Simulation summary

Crystal	Symmetry	System	Theory	Remark	Result	expt.
FeAuF6	R-3	-	r2SCAN+rVV10	-	largest atomic spin magnetic moment 4.005 μB	-
NiZnSn2O6	R3	-	AM05	-	largest atomic spin magnetic moment 1.554 μB	-
Mg4VO5	I4/m	-	LDA (VWN)	not the ground state	largest atomic spin magnetic moment 2.403 μB	-
MgV2Br6	C2/m	cell parameters taken from MgV2Cl6	r2SCAN meta-GGA	-	largest atomic spin magnetic moment 2.641 μB	-
orthorhombic copper germanate	-	-	r2SCAN+D3(BJ)	not the ground state	largest atomic spin magnetic moment 0.713 μB	-
nickel stannate (NiSnO3)	R-3	-	HISS	-	largest atomic spin magnetic moment 1.781 μB	-
ZrMoS3Te	P3m1	at 4 GPa	HSEsol	-	largest atomic spin magnetic moment 0.324 μB	-
VZn3	Fm-3m	-	DFT-LDA	doubtful: differences from other cells or methods may come from unequal k-meshes, smearings or other settings	largest atomic spin magnetic moment 1.756 μB	-
BaFeTeO6	P312	-	PBEsol+U	-	largest atomic spin magnetic moment 3.844 μB	-
NiC2N2S2	P-1	-	MN15	-	largest atomic spin magnetic moment 1.513 μB	NiC2N2S2 (C2/m): ordered moment = 1.75 μB (for Ni, at 1.5 K, by neutron diffraction, on a powder)
MnSc2S2Se2	P1	-	DFT-LDA	-	largest atomic spin magnetic moment 4.394 μB	-
ErPdSb	F-43m	-	PBEsol+SOC	-	largest atomic spin magnetic moment 2.462 μB; largest single-atom μ_orb (magnitude) 3.351 μB	-